Compound  Symmetry  Case  Theory  Volume [Å³ per atom]  experiment
HfZrTiSnS8  P2/m  -  r²SCAN+rVV10  22.0  -
Li2SnF6  R3  -  DFT-HSE06  12.2  -
C<sub>12</sub>H<sub>36</sub>Cl<sub>12</sub>O<sub>6</sub>S<sub>6</sub>Tc<sub>3</sub>  P-1  -  vdW-DF-cx  13.4  -
Sr4Rh2Au2CN  I4/mmm  -  DFT-PBEsol  21.7  -
In<sub>4</sub>Ga<sub>2</sub>P<sub>5</sub>As  P3m1  -  DFT-r2SCAN  24.3  -
ordered Mg<sub>0.5</sub>Cd<sub>0.25</sub>Zn<sub>0.25</sub>S  Cm  -  DFT-PBEsol  22.1  -
WPd<sub>6</sub>Ga  P4/mmm  ε<sub>biax</sub> = +1% in the (100) plane  MACE-MPA-0 (machine-learned potential)  15.3  -
TiSn<sub>2</sub>PtTe<sub>8</sub>  Cm  -  rev-vdW-DF2  28.8  -
CoNi<sub>4</sub>Al<sub>5</sub>  P3m1  P = 2 GPa  DFT-r2SCAN  12.4  -
Cd<sub>3</sub>MgZn<sub>2</sub>Se<sub>5</sub>Te  Cm  -  DFT-r2SCAN  27.3  -
HgIn<sub>4</sub>Sb<sub>4</sub>Se  R3m  uniaxially strained by +0.8% along [11-20]  PET-OMat-S (machine-learned potential)  35.7  -
KTlO  C2/m  -  DFT-PBEsol  23.0  volume 23.41 Å³/atom (diffraction)
Li<sub>9</sub>NS<sub>3</sub>  Pm-3m  -  DFT-HSE06  12.5  -
Ta<sub>2</sub>WN<sub>3</sub>  P3  ε<sub>biax</sub> = -4.5% in the (0001) plane  DFT-PBEsol  10.5  -
ruthenium  Fm-3m  -  DFT-HSE06  13.3  Ru (P63/mmc): volume 13.57 Å³/atom (diffraction)
ordered Mg<sub>0.25</sub>Cd<sub>0.75</sub>Se  C2/m  uniaxially strained by +2% along [100]  DFT-HSE06  22.6  -